compound  space group  case  method  remark  result  measured
MgCd2SeTe2  Cm  -1.5% uniaxial strain along [010]  DFT-PBEsol  -  lattice parameter along the a axis 14.87 Å; length of lattice vector b 4.419 Å; length of lattice vector c 6.375 Å; theoretical density 5.118 g/cm3; mean nearest-neighbor separation 2.665 Å; shortest Mg–X distance (X in the first shell) 2.563 Å  -
In2Al5P7  I-4m2  -  GFN1-xTB (tight binding)  -  V/N 23 Å³ per atom  -
Ba$_{3}$Ru$_{2}$SnO$_{9}$  Cmmm  -  SevenNet-l3i5 (machine-learned potential)  -  incompressibility 154 GPa  -
CuTa$_{2}$P$_{3}$F$_{3}$  Cm  -  PBE+D3(BJ)  -  ΔH$_{f}$ -1.0 eV per atom  -
In$_{4}$GaAlN$_{6}$  Cm  uniaxially strained by +2% along [001]  DFT-PBE  doubtful: it includes the strain energy of another functional's geometry  E$_{strain}$ -0.237 meV per atom  -
beta-FeB  Pnma  +2% biaxial strain in the (001) plane  revPBE  -  magnetization M 0.6 μB per atom  unstrained FeB (beta-FeB type, Pnma): saturation moment per atom = 0.55 μB (4 K, magnetometry)
CsCl-type VMn  -  strained +5.4% in shear between [001] and [110]  TPSS  -  average Fermi velocity 5.438 10⁵ m/s; E$_{strain}$ 11.48 meV per atom; shear stress σ$_{s}$ 5.745 GPa  -
TiNb7N8  Pmmm  -  PET-OMAD-S (machine-learned potential)  -  V/N 10 Å³ per atom  -